compound	symmetry	case	method	remark	result	expt.
Y2Mo3Ge4	P21/c	-	r2SCAN	-	magnetization M 0.00 μ_B/atom	-
TiW3N4(111) surface	Pm-3m	-	r2SCAN	perhaps lowered by a distortion	surface energy per unit area 0.37 J m-2	-
Cu3SbSe4	I-42m	-	HSE06, intrinsic part, bands filled at 300 K	-	spin-Hall conductivity (SHC) at the HSE06 level 43 ħ/e S/cm; HSE06 intrinsic SHC for a spin current polarized along its flow direction 13 ħ/e S/cm	-
Pd3Ag4	R-3m	spin-orbit: if heavy	phonons alone in r²SCAN, at 300 K	-	phonon-limited electrical resistivity at 300 K 3.09 uOhm cm; electronic mean free path ℓ at T = 300 K from r²SCAN, with any spin–orbit coupling correction included 43.0 nm	-
CaHfPt2	Fm-3m	-	r2SCAN	-	average volume per atom 18.9 Å3/atom	-
Cu2AlBS4	I-4	-	an optimally tuned hybrid (PBE-based)	-	tuned short-range Fock exchange fraction α 24.4 %; position variance ⟨r²⟩ − ⟨r⟩² of the tuning Wannier function 3.82 Å²	-
Bi4As3S	Pm	-	PBEsol	-	formation energy -0.06 eV per atom	-
Bi2O3	Pccn	(110) surface	r2SCAN	-	valence band maximum below the vacuum level 5.29 eV	-
olivine magnesium orthosilicate	-	-	r²SCANh	-	computed band gap 6.62 eV	band gap 8.4 eV (forsterite, single crystal)
orthorhombic silicon diselenide	-	-	r²SCAN+rVV10	-	formation energy -0.49 eV per atom	formation enthalpy -0.61 eV/atom (298 K, thermochemical tables)
NaCaP	P-62m	-	r²SCAN0, of the electrons alone, at long wavelengths	-	birefringence 0.020; index of refraction (n) 2.501	-
HoMn2	P63/mmc	-	r2SCAN	-	crystal density 7.73 g/cc; decomposition energy ΔE_d (compound minus competing phases) 11 meV atom⁻¹; total density of states (TDOS) at E_F 0.77 per eV per atom	-
Zr3TlN	Cmcm	-	r2SCAN	-	average volume per atom 18.7 Å3/atom	-
YMg2Pd5	I4/mmm	-	r2SCAN	-	magnetization M 0.00 μ_B/atom	-
La8Co3	R-3	-	r2SCAN	-	crystal density 6.35 g/cc; decomposition energy ΔE_d (compound minus competing phases) 94 meV atom⁻¹; cohesive energy E_c 4.11 eV per atom; total density of states (TDOS) at E_F 0.91 per eV per atom	-
beta-PbO	Pbcm	-	HSE06	-	computed minimum direct band gap 3.26 eV	PbO (P4/nmm): smallest direct gap 2.84 eV (300 K, optical absorption)